{"formula": "Li2Sn3PbTe6", "sg": "C2/m", "xc": "DFT-r2SCAN", "cell volume per atom [Å³ per atom]": 30}
{"formula": "In2AlP2As", "sg": "P3m1", "case": "+0.8% equibiaxial strain in (0001)", "xc": "DFT-r2SCAN", "cell volume per atom [Å³ per atom]": 25}
{"formula": "carbon diselenide (CSe2)", "sg": "P42/mnm", "case": "under 1.5 GPa pressure", "xc": "r2SCAN+rVV10", "dilatation ΔV/V [%]": -13.89}
{"formula": "ordered Sn0.25Ge0.75P", "sg": "Pm", "xc": "rev-vdW-DF2", "relative energy vs. C2/m ordering [meV atom⁻¹]": 4.075}
{"formula": "Ta4Pt3", "sg": "P6/mmm", "xc": "MACE-MPA-0 (machine-learned potential)", "lowest q = 0 optical phonon frequency ν_opt (minus sign if imaginary) [cm⁻¹]": 57.54}
{"formula": "VCrMnGe", "sg": "F-43m", "xc": "MACE-MPA-0 (machine-learned potential)", "enthalpy of formation [eV per atom]": -0.2}
{"formula": "PbHgZn2Te2Se2", "sg": "P1", "xc": "DFT-HSE06", "mass density [g cm⁻³]": 6.468, "mean distance to the closest neighbouring atom [Å]": 2.613, "cell parameter a [Å]": 6.077, "lattice parameter b [Å]": 6.448, "c-axis lattice parameter [Å]": 7.336, "average distance from the Pb site to its 4 nearest neighbors [Å]": 3.016}
{"formula": "Ca5Cd", "sg": "C2/m", "xc": "PET-OMat-S (machine-learned potential)", "compression modulus [GPa]": 18}
{"formula": "neptunium (Np)", "sg": "Im-3m", "xc": "BEEF-vdW", "compression modulus [GPa]": 152, "expt.": "Np (Pnma): bulk modulus 117 GPa (polycrystal, 298 K, ultrasonic pulse overlap)"}
{"formula": "Au3Mg4", "sg": "I4/mmm", "case": "+3.6% biaxial strain in the (110) plane", "xc": "WC", "average DOS within approximately ±0.2 eV of the Fermi level [states/eV per atom]": 0.322}
{"formula": "Ru7Al", "sg": "Fm-3m", "xc": "DFT-PBEsol", "mass density [g cm⁻³]": 11.34, "mean distance to the closest neighbouring atom [Å]": 2.669, "cell parameter a [Å]": 7.548, "average distance from the Ru site to its 12 nearest neighbors [Å]": 2.669}
{"formula": "PdAu4Ag", "sg": "F-43m", "xc": "EAM (force field)", "VRH shear modulus G [GPa]": 31.94, "Young's modulus (Voigt–Reuss–Hill average) [GPa]": 89.01, "stiffness matrix element C11 [GPa]": 168.8, "stiffness matrix element C12 [GPa]": 124.3, "stiffness matrix element C44 [GPa]": 40.66, "VRH Poisson's ratio": 0.393}